Plasma energy: theory against experiment

TaSe2 (P63/mmc): calculated: DFT (PBEsol) 4.176 eV; DFT (r2SCAN) 4.028 eV; PBE+D3(BJ) 2.828 eV | experiment: 0.746 eV (single crystal, along c, polarised reflectivity)
PdCrO2 (R-3m): calculated: r2SCAN+U 3.55 eV; r2SCAN, from the optical spectrum 3.53 eV | experiment: 4.34 eV (single crystal, in the basal plane, 295 K, spectroscopic ellipsometry)
MgNi3C (Pm-3m): calculated: DFT (PBE) 3.279 eV; DFT (PBEsol) 3.365 eV; r2SCAN+rVV10 3.467 eV; DFT (r2SCAN) 3.473 eV | experiment: 2.11 eV (polycrystal, 300 K, Drude-Lorentz fit to infrared conductivity)
CaCo2As2 (I4/mmm): calculated: DFT (r2SCAN) 4.18 eV | experiment: 3.22 eV (single crystal, in the basal plane, 300 K, ab-plane reflectance)
B31 NiSi: calculated: DFT (r2SCAN) 5.41 eV; DFT (PBEsol) 5.35 eV; PBEsol, from the Fermi surface 5.32 eV; r2SCAN, from the optical spectrum 5.4 eV; r2SCAN, from the Fermi surface 5.43 eV | experiment: 3.8 eV (Drude fit to optical constants)
Pd2Si (P-62m): calculated: PBEsol, from the Fermi surface 4.29 eV; r2SCAN, from the Fermi surface 4.45 eV; DFT (r2SCAN) 4.5 eV; r2SCAN, from the optical spectrum 4.51 eV; DFT (PBEsol) 4.34 eV | experiment: 2.8 eV (Drude fit to optical constants)
GdCu2Ge2 (I4/mmm): calculated: DFT (r2SCAN) 4.51 eV | experiment: 3.36 eV (in the basal plane, 13 K, Drude-Lorentz fit of reflectivity); 3.34 eV (in the basal plane, 295 K, Drude-Lorentz fit of reflectivity)
Li (Im-3m): calculated: DFT (PBE) 6.719 eV; DFT (r2SCAN) 6.959 eV; PBE+D3 6.862 eV; DFT (LDA) 6.857 eV; DFT (PBEsol) 6.714 eV | experiment: 6.4 eV (Drude fit to optical data)